formula  symmetry  case  theory  remark  result  experiment
CaZn2Ge2  C2/m  on the lattice of SrZn2Ge2  r²SCAN  doubtful  electron-phonon coupling constant λ 0.159; electrons' mean free path at 300 K 16.65 nm  -
beta-cristobalite-type GeO2  I-42d, no. 122  +3% biaxial strain parallel to (001), zero out-of-plane strain  HSE06  -  computed smallest direct gap 5.828 eV  unstrained GeO2 (rutile, P42/mnm): band gap 4.68 eV (10 K, optical absorption)
TaCoPtZn  I-4m2, no. 119  -  PBEsol  -  lowest optical phonon at the zone centre (negative if imaginary) 136.6 cm⁻¹  -
NaAlSnTe2Se2  C2, no. 5  -  AM05  -  formation energy -0.55 eV/atom  -
ZrRu2In  Fm-3m, no. 225  -  LDA  -  lowest optical phonon at the zone centre (negative if imaginary) 154.1 cm⁻¹  -
Ca6InGaO2  Fm-3m, no. 225  pressure: 2 GPa  r²SCAN  without LO-TO splitting  highest zone-center phonon 351 cm-1  -
TeO2  Pmc2_1, no. 26  -  SCAN+rVV10  -  volume 14.9 Å³/atom  TeO2 (P41212): volume 14.70 Å³/atom (diffraction)
BeLi2Cl4  I-42m, no. 121  -  PET-OMAD-S (machine-learned potential)  -  bulk modulus 17 GPa  -
LaLuO3  Pnma, no. 62  -  PBEsol  -  static dielectric constant 35.1  static permittivity 22 (perovskite, single crystal)
CsRbTe  F-43m, no. 216  -  PBEsol  -  lowest optical phonon at the zone centre (negative if imaginary) 61.72 cm⁻¹; mean electronic relative permittivity 3.589; long-wavelength refractive index (mean over directions) 1.894; birefringence (extraordinary less ordinary index) 0.000  -
Y2LuAlO  P4/mmm, no. 123  pressure: 15 GPa  r²SCAN  -  density of states within about 0.2 eV of the Fermi level 0.479 states/eV per atom  -
γ-MoC  P-6m2, no. 187  +1% isotropic strain within the (0001) plane  LDA  -  volume 10.2 Å³/atom  -
TiPdAg2  Pmmn  -  PBEsol  without LO-TO splitting  highest zone-center phonon 231 cm-1  -
zinc-blende GaAs  F-43m, no. 216  -  r2SCANh  -  computed band gap 1.40 eV  band gap 1.42 eV (300 K, bulk)
Nb5Ru  P4/mmm, no. 123  -  PBEsol  -  volume 16.8 Å³/atom  -
TaNbCN  Pmn2_1, no. 31  -  r²SCAN  -  volume 10.9 Å³/atom  -